Simulation summary

Ti₂SbTe₂ in R3̄m, no. 166; rVV10; average volume per atom 26.0 Å3/atom
RbHg2InTe4 in I222, (010) surface, 8.8 Å film; HISS+SOC; calculated smallest valence-to-conduction band gap at the same k-point 2.775 eV
In₅Ga₃P₈ in Cm, no. 8, Se dopant on a P site (site 5 of 8), 1 in 24; PBEsol; calculated largest energy gap near the Fermi level 0.354 eV; calculated electronic gap between occupied and empty levels 0.000 eV
LaRuIrB₂ in I4̄m2, no. 119, Mn dopant on a Ru site, 20% Mn; r2SCAN; mean density of states in a window of roughly ±0.4 eV centred on E_F 0.437 states/eV per atom
IrSn₄ in P4/nbm, no. 125, (100) surface plane, 6.3 Å film; PBEsol; surface energy per unit area 0.69 J m-2
CuFeSb in R3m, no. 160, (112̄0) surface plane, 6.1 Å film; r2SCAN (remark: doubtful: the cells may differ in a second way, such as a distortion that only some of them made, so their differences needn't come from the stated change); magnetic moment 0.89 μ_B/atom
Mg₃La₃Cu₃As₅P in P31m, no. 157; r2SCAN; ρ 5.454 g/cm^3; mean distance to the closest neighbouring atom 2.647 Å; cell length a 7.365 Å; lattice constant c 7.039 Å; mean P–neighbor distance (4 nearest neighbors) 2.576 Å; mean As–neighbor distance (4 nearest neighbors) 2.594 Å
HgGe₂S₂ in R3̄m, no. 166, Se dopant on a S site, 1 in 14; PBEsol; substitution energy 0.08 eV
In₃Al₃PSb₅ in P3m1, no. 156, neutral In antisite on the Sb site (site 2 of 5), 36-atom cell; MS-B86bl; calculated electronic gap between occupied and empty levels 0.000 eV
BaSrTiRuO₆ in F4̄3m, no. 216; r2SCAN (remark: doubtful: two programs disagree under PBEsol); magnetic moment 0.20 μ_B/atom
BaNbP₂O₈ in C2/m, no. 12, neutral O self-interstitial, 36-atom cell, from the pure elements; PBEsol; E_f -3.12 eV
RuAgCu₂, slab model of the (112̄0) surface, about 8 Å thick; PBEsol; cell length a 4.593 Å; b 8.768 Å; mean distance to the closest neighbouring atom 2.479 Å; geometric thickness (center to center of the outermost atoms) 7.113 Å
Cu₂HgGeSe₂Te₂ in Fmm2, no. 42, (110) surface plane, 11.9 Å film; LDA; E_vac − E_VBM 4.57 eV
Ba₂CuO₃ in Immm, no. 71, Be dopant on a Cu site, 1 in 5; r²SCAN-L (remark: doubtful: it includes the strain energy of another functional's geometry); substitution energy -2.58 eV
spinel ZnCo₂O₄, neutral Zn vacancy, 28-atom cell; HSE06; calculated largest energy gap near the Fermi level 1.675 eV; calculated electronic gap between occupied and empty levels 0.582 eV; total spin moment per cell 2 Bohr magnetons; maximum site-projected spin moment 0.275 Bohr magnetons; vs expt.: ZnCo2O4 (Fd-3m): band gap 1.3 eV (film, x-ray photoemission and absorption with optical spectroscopy)
Pb₂FeBiO₆ in C2/m, no. 12, (010) surface plane, 11.3 Å film; PBEsol (remark: not the ground state); surface energy per unit area 0.53 J m-2